Simulation summary

crystal & space group & system & functional & remark & result & observed \\
\hline
Mn$_{5}$Mo$_{2}$ & I4/mmm & - & PET-OMat-S (machine-learned potential) & - & G$_{H}$ 66.10 GPa; Hill Young's modulus E$_{H}$ 171.5 GPa; elastic tensor component C$_{11}$ 209.9 GPa; elastic tensor component C$_{12}$ 142.4 GPa; elastic tensor component C$_{13}$ 93.15 GPa; elastic tensor component C$_{33}$ 201.0 GPa & - \\
ScMoFe & Imma & - & r2SCAN & - & magnetization M 0.3 Bohr magnetons per atom & - \\
KSb & P2$_{1}$/c & - & r2SCAN & - & E$_{form}$ -0.6 eV/atom & formation enthalpy -0.4271 eV/atom (298.15 K, National Bureau of Standards selected value) \\
TiIr & P4/mmm & -2.4% uniaxial strain along [001], other dimensions held & r2SCAN & - & mean density of states in a window of roughly ±0.2 eV centred on E$_{F}$ 0.882 states/eV per atom; average Fermi velocity 4.472 10⁵ m/s; uniaxial stress σ (positive in tension) -9.074 GPa & - \\
rock salt SnSe & Fm$\bar{3}$m & initial structure: rock salt & rev-vdW-DF2 & - & V/N 27 Å³ per atom & volume 27.27 Å³/atom (diffraction) \\
C$_{10}$H$_{4}$F$_{2}$O$_{2}$S & Pnma & - & r²SCANh & - & calculated band-gap energy 4.3 eV & - \\
SbGaSe$_{2}$Te & R3m & pressure: 4 GPa & r2SCAN & doubtful: the average over energy may be far from the value at the Fermi level itself, and can even change the other way & mean density of states in a window of roughly ±0.2 eV centred on E$_{F}$ 0.243 states/eV per atom & - \\
Sr$_{3}$Sb$_{2}$O$_{8}$ & R$\bar{3}$m & (0001) biaxial strain, ε = -2% & r2SCAN & - & m$_{e}$* 0.40 m0 & - \\
BaPbTa$_{2}$Se$_{6}$ & P4/mmm & - & r2SCAN & - & E$_{form}$ -0.9 eV/atom & - \\
GeSi$_{3}$C$_{3}$ & R3m & pressure: 5 GPa & SevenNet-0 (machine-learned potential) & - & V/N 11 Å³ per atom & - \\
HfZrGeO$_{6}$ & P3m1 & - & r²SCAN+rVV10 & doubtful: it includes the strain energy of another functional's geometry & E$_{form}$ -2.9 eV/atom & - \\
K2Ba2SbBi & P4mm & - & LDA & - & calculated smallest valence-to-conduction band gap at the same k-point 0.577 eV & - \\
Rh$_{5}$Ge & C2/m & (001) biaxial strain, ε = -1.5% & PBEsol & - & mean density of states in a window of roughly ±0.2 eV centred on E$_{F}$ 1.147 states/eV per atom; strain-induced change in total energy 10.44 meV per atom; average in-plane stress (σ$_{xx}$ + σ$_{yy}$)/2 (tensile > 0) -8.229 GPa & - \\
Gd$_{7}$Cu$_{8}$Ge$_{10}$ & Cmmm & - & PBE+U & - & max. atomic spin moment m$_{s}$ 6.910 μB & - \\
zircon-type LuVO4 & I41/amd & +0.5% uniaxial strain along [110] & r2SCAN & - & strain-induced change in total energy 0.043 meV per atom; uniaxial stress σ (positive in tension) 0.359 GPa & - \\
Hg4Cu3 & I4/mmm & - & PBEsol & without LO-TO splitting & ω$_{max}$(Γ) 191 cm^-1 & - \\
Se2F & C2/m & - & vdW-DF3-opt1 & without LO-TO splitting & ω$_{max}$(Γ) 295 cm^-1 & - \\
PbZn$_{7}$O$_{8}$ & P3m1 & - & CAM-B3LYP & - & calculated band-gap energy 5.3 eV & - \\
SrNiRuGe$_{2}$ & I$\bar{4}$m2 & +1.6% (100) biaxial strain, out-of-plane dimension fixed & PET-OMat-S (machine-learned potential) & - & strain-induced change in total energy 4.956 meV per atom; average in-plane stress (σ$_{xx}$ + σ$_{yy}$)/2 (tensile > 0) 2.489 GPa & - \\
LaSeH & P$\bar{6}$m2 & - & HSEsol & - & strong optical absorption onset E$_{onset}$ at 10 μm⁻¹ 3.638 eV; optical reflectance for 589 nm light 22.42 %; 589 nm refractive index 2.799; k (589 nm) 0.000; 193 nm refractive index 2.804; k (193 nm) 1.954 & - \\
Nb$_{2}$GaC MAX phase & - & +0.8% strain applied along the [11$\bar{2}$0] axis & HSE06 & - & V/N 14 Å³ per atom & - \\
C$_{6}$H$_{8}$N$_{2}$O$_{3}$ & C2/c & pressure: 3 GPa & r²SCAN+D3(BJ) & - & unit-cell parameter a 18.01 angstrom; lattice constant b 3.360 angstrom; lattice parameter c 19.62 angstrom; crystal density 1.775 g/cm³; avg. NN distance r$_{NN}$ 1.097 angstrom; shortest N nearest-neighbour distance 1.025 angstrom & C6H8N2O3 (C2/c): a = 18.747, b = 3.813, c = 20.481 Å (single crystal, 298 K, single-crystal X-ray diffraction, on the paper's own axes) \\
BaRhSeO$_{6}$ & P312 & - & PBEsol & doubtful: the average over energy may be far from the value at the Fermi level itself, and can even change the other way & mean density of states in a window of roughly ±0.2 eV centred on E$_{F}$ 0.533 states/eV per atom & - \\
TaNb3B4 & Pm-3m & - & PBEsol & - & mean density of states in a window of roughly ±0.2 eV centred on E$_{F}$ 0.213 states/eV per atom & - \\